Computed values

## B2 YRh (Pm-3m)
r2SCAN meta-GGA results
volume: 20 Å³ per atom
experiment: volume 19.77 Å³/atom (diffraction)

## zinc-blende Sn0.5Ge0.5
DFT (PBE) results
volume: 30 Å³ per atom

## HgBaO2 (R-3m, No. 166)
DFT (PBEsol) results
volume: 23 Å³ per atom
experiment: HgBaO2 (P6322): volume 20.59 Å³/atom (diffraction)

## cubic potassium bismuthide, at 1.5 GPa
DFT (PBEsol) results
volume: 36 Å³ per atom
experiment: K3Bi (P63/mmc) at ambient pressure: volume 45.17 Å³/atom (diffraction)

## GaBAs2 (P-4m2, No. 115), +1% (001) biaxial strain
PET-MAD-S 1.6 (machine-learned potential) results
volume: 18 Å³ per atom

## delta-Ni2Al3 (P-3m1, No. 164)
r2SCAN meta-GGA results
volume: 14 Å³ per atom

## AlB2N2P (I-4m2, No. 119)
SevenNet-0 (machine-learned potential) results
remark: doubtful: it relaxed to a cell whose proportions differ from the given one's by over 8%
volume: 9 Å³ per atom

## AgTi2 (I4/mmm, No. 139)
DFT (PBE) results
volume: 17 Å³ per atom